Computed values

formula; symmetry; system; functional; theoretical E_g (direct) [eV]; experimental value
In₄TeSeS₂; -; isolated sheet, uniaxial ΔL/L_0 = -2% along the in-plane direction orthogonal to a shortest lattice vector; HSE06@PBE; 2.210; -
In2O3; P3121; -; GLLB-SC; 1.789; In2O3 (Ia-3): band gap 2.93 eV (single crystal, photoelectron spectroscopy)
WMoTe4; P-6m2; -; optB88-vdW; 0.784; -
AgTlTe; Pnma; -; HSE06 hybrid DFT; 1.170; -
In₂Al₃P₃As₂; R3m; -; SCAN; 1.922; -
BaSnCO; P3m1; lattice fixed to that of PbSnCO; LDA (VWN); 0.782; -
Zr₂SiN₄; I-42d; -; DFT (PBEsol); 1.439; -
GeC2O6; C222; -; PBE0@PBE; 7.231; -
W4SSe7; P3m1; +1.2% biaxial strain in the (0001) plane; GFN1-xTB (tight binding); 1.214; -
Zn₂PCl; P3m1; -; HSE06 hybrid DFT; 0.428; -
perovskite BaSnO₃; -; uniaxial strain ε = -0.5% along [111]; PBE0@PBE; 3.739; unstrained BaSnO3 (Pm-3m): smallest direct gap 3.5 eV (single crystal, onset of direct absorption, approximate, ellipsometry)
Sr2SnTiO6; P4/mmm; -; MS2; 3.287; -
PtSi3P2; P1; -; DFT (PBEsol); 1.167; -
SnS; -; isolated sheet; HSE06@PBE; 2.102; -
Ba₂YTaO₆; Fm-3m; uniaxially strained by +2% along [110], zero transverse strain; DFT (PBE); 3.320; unstrained Ba2YTaO6 (Fm-3m): band gap 4.6 eV (powder, diffuse reflectance)
2H-WSe₂; P6₃/mmc; (0001) plane strained biaxially by -3.6%; DFT-LDA; 1.491; WSe2 (P63/mmc): smallest direct gap 1.69 eV (as the energy of the A exciton, extrapolated to 0 K, by reflectance contrast spectroscopy, on a flake 20 nm thick)
InGa₂BN₄; P3m1; at 12 gigapascals; DFT (PBEsol); 1.073; -
half-Heusler ZrCoBi; -; -; B3LYP; 2.864; -
HgBr2; P42/nmc; -1% biaxial strain in the (001) plane; r2SCAN+D3(BJ); 1.713; unstrained HgBr2 (Cmc21): band gap 3.3 eV
SnPtS₄; P2/m; +1% biaxial strain in (100), no Poisson relaxation; PBE0@PBE; 2.292; -
wurtzite MgTe; P63mc; +0.8% biaxial strain in the (11-20) plane; RPBE; 2.464; unstrained MgTe (β, wurtzite, P63mc): band gap 3.49 eV (direct)
AlBN₂; Pmm2; at 4.5 gigapascals; PBE0; 4.630; -
TiSSe; P3m1; lattice fixed to that of SnSSe; HSE06 hybrid DFT; 0.509; -
ZrSnSe4; P-3m1; -; rVV10; 0.833; -